Calculated properties

Au$_3$KS$_2$ (R$\bar{3}$m) | HSEsol | theoretical direct gap E$_g$^dir: 3.71 eV | crystallographic density D$_x$: 6.47 g/cm3 | ΔE vs. competing phases: -3 meV/atom
TaHfLuO$_6$ (Cc) | hybrid DFT (HSE06) | theoretical direct gap E$_g$^dir: 5.82 eV | crystallographic density D$_x$: 10.00 g/cm3 | ΔE vs. competing phases: 24 meV/atom
Hf$_2$PbBaO$_6$ (R3m) | DFT-PBE | theoretical direct gap E$_g$^dir: 3.86 eV
ZrIrP (F-43m) | DFT (r2SCAN) | theoretical direct gap E$_g$^dir: 1.19 eV
FeSr$_2$O$_3$Cl (I4mm) | r²SCAN+U | theoretical direct gap E$_g$^dir: 3.16 eV
BiLaBa$_2$O$_6$ (C2/m) | hybrid DFT (HSE06) | theoretical direct gap E$_g$^dir: 3.71 eV [experiment: band gap = 1.6 eV (optical absorption)]
TcWNa$_2$O$_6$ (P2$_1$/c) | r²SCAN+rVV10 | theoretical direct gap E$_g$^dir: 0.48 eV
KTaB2O6 (Cm) | hybrid DFT (HSE06) | theoretical direct gap E$_g$^dir: 5.68 eV